Calculated properties

| crystal | symmetry | theory | result | experimental value |
|---|---|---|---|---|
| tetragonal AgGaS2 | P-4m2, No. 115 | vdW-DF-cx | average volume per atom 21.5 Å^3/atom | AgGaS2 (I-42d): volume 21.15 Å³/atom (diffraction) |
| tetragonal MgAuAg | I4mm, No. 107 | DFT-PBEsol | D_calc 10.57 g cm⁻³; avg. NN distance r_NN 2.810 Å; a-axis lattice constant 3.413 Å; unit-cell parameter c 8.879 Å; mean Mg-site bond distance (CN = 10) 2.851 Å | - |